Calculations on YPd2Al (P63/mmc) (+2% biaxial strain in the (0001) plane) with PET-OMAD-S (machine-learned potential) yield an energy relative to the unstrained structure of 8.657 meV atom⁻¹ and a ⟨σ_∥⟩ (tension positive) of 3.778 GPa.
With MS-B86bl, we obtain for VNi (I41/amd) (remark: doubtful: it includes the strain energy of another functional's geometry) a heat of formation of -0.12 eV atom⁻¹.
With MACE-MPA-0 (machine-learned potential), we obtain for HfYGe (#129) a minimum optical phonon frequency ω_min at the Γ point (imaginary modes negative) of 71.37 1/cm.
In the lab, Li2O (Fm-3m) shows a band gap of 8.0 eV (single crystal). With GW (G0W0 from r2SCAN), we obtain for lithium oxide (#136) a calculated band-gap energy of 5.92 eV.
With SCAN+rVV10, we obtain for fcc argon (#225) (+1.6% (111) biaxial strain, out-of-plane dimension fixed) (remark: doubtful) a hole effective mass m_h* harmonically averaged over directions of 2.414 m₀.
Calculations on Ba2Ti2SnO8 (C2/m) with PBEsol yield a hole effective mass m_h* harmonically averaged over directions of 1.379 m₀.
With SevenNet-l3i5 (machine-learned potential), we obtain for Cu6Ni (#12) (uniaxial [010] strain of +0.75%) an average volume per atom of 11.7 Å³ per atom.
With r2SCAN, we obtain for RhCoAgF6 (#149) a maximum atom-resolved spin moment of 2.754 Bohr magnetons and a 50th-percentile optical transition energy of 7.325 eV.
Calculations on ReV3S6Se2 (#44) with r2SCAN+D3(BJ) yield a magnetic moment per atom of 0.16 μ_B/atom.
With HSE06+D3, we obtain for V2MgO2F8 (#12) a d_min(F–first shell) of 1.794 angstrom and a longest F–X distance (X = first-shell neighbor) of 1.991 angstrom.
Calculations on Al2CuIr2MnZr2 (#115) (33% unlike-species pairs, P-4m2 ordering) with r2SCAN yield an electronic DOS in a window of about ±0.4 eV centered on the Fermi energy of 0.448 states/eV per atom and a relative energy taking the P-4m2 atomic ordering with 100% unlike-species pairs as zero of 103.0 meV atom⁻¹.
With HISS, we obtain for FeLa2LiO6 (#148) (uniaxial [0001] strain of +0.75%) (remark: not the ground state) a hole effective mass m_h* harmonically averaged over directions of 1.492 m₀ and a maximum atom-resolved spin moment of 2.822 Bohr magnetons.
Calculations on AlFeRuCr (#216) with WC yield a magnetic moment per atom of 0.25 μ_B/atom.
Measurements on C12H6N2O2S2 (P21/c) at ambient pressure find a volume of 11.47 Å³/atom (171 K, diffraction). Calculations on C12H6N2O2S2 (#14) (external pressure of 2 GPa) with PET-MAD-S 1.6+D3(BJ) (machine-learned potential) yield an average volume per atom of 10.2 Å³ per atom.
Calculations on AlGaSTeSe (#1) (36% unlike-species pairs, P1 ordering) with r2SCAN yield a heat of formation of -0.77 eV atom⁻¹.
Calculations on In5Ni (#140) (biaxially strained by +0.75% in the (001) plane) with PBEsol yield an average volume per atom of 21.6 Å³ per atom.
With AM05, we obtain for Al2SbP (I-42d) (at 1 GPa) a calculated minimum direct band gap of 0.755 eV.
With r2SCAN, we obtain for GaMn4C2As (#187) (treated as non-magnetic) an electronic DOS in a window of about ±0.2 eV centered on the Fermi energy of 0.980 states/eV per atom and an energy referenced to the solution from a ferromagnetic initial guess of 596.2 meV per Mn atom.
Calculations on PuNa3O4 (#69) (+3.6% (001) biaxial strain, out-of-plane dimension fixed) with PBEsol (remark: doubtful: the result may have an error that comes from the set-up or the analysis) yield a longest Na–X distance (X = first-shell neighbor) of 2.496 angstrom.
Calculations on Hf4CB (#109) with HSE06 yield a calculated band-gap energy of 0.00 eV.
With PBEsol, we obtain for YSbSe3 (Cc) an average distance from the Y site to its 6 nearest neighbors of 2.906 angstrom.
With r2SCAN, we obtain for GaSr2P2O8F2 (#14) an average volume per atom of 12.8 Å³ per atom.
Calculations on TiRuBi2O6 (#12) with TPSS yield an electronic DOS in a window of about ±0.2 eV centered on the Fermi energy of 0.359 states/eV per atom.
With LAK, we obtain for InRhRuHf (#215) (remark: doubtful: it includes the strain energy of another functional's geometry) a heat of formation of -0.75 eV atom⁻¹.
Calculations on C2H6N4O2 (#14) with r2SCAN+rVV10 yield a calculated band-gap energy of 3.02 eV.
As measured, AsSeI (P21/c) has a volume of 30.09 Å³/atom (diffraction). Calculations on AsSeI (#12) with rVV10 yield an average volume per atom of 30.8 Å³ per atom.
Calculations on Sr2NaKCl6 (#146) (uniaxial [11-20] strain of +0.75%) with HSE06 (remark: doubtful) yield a hole effective mass m_h* harmonically averaged over directions of 2.281 m₀.
With BEEF-vdW, we obtain for InBPSb (#156) an elastic constant C33 of 182.9 GPa, an elastic constant C44 of 31.67 GPa, a Poisson's ratio (Voigt–Reuss–Hill average) of 0.231, a H_V (empirical estimate) of 6.625 GPa, a longitudinal sound velocity v_l (polycrystalline) of 4.947 km s⁻¹ and a polycrystalline transverse sound velocity of 2.925 km s⁻¹.
Calculations on TaCoNi2O6 (#146) with HSE06 yield a maximum atom-resolved spin moment of 3.133 Bohr magnetons.
Calculations on layered perovskite distrontium ruthenate with MACE-MPA-0 (machine-learned potential) yield a heat of formation of -2.23 eV atom⁻¹.
With HSE06, we obtain for K2CsAsO4 (#121) (uniaxial [110] strain of +0.5%) an a-axis lattice constant of 6.413 angstrom, a unit cell dimension c of 8.026 angstrom, a D_calc of 3.522 g/cm^3, a mean distance to the closest neighbouring atom of 2.133 angstrom, a d_min(Cs–first shell) of 3.262 angstrom and a longest Cs–X distance (X = first-shell neighbor) of 3.361 angstrom.
With HSE06, we obtain for ordered FeS0.25Te0.75 (#99) (biaxially strained by +1.5% in the (001) plane) a magnetic moment per atom of 0.94 μ_B/atom.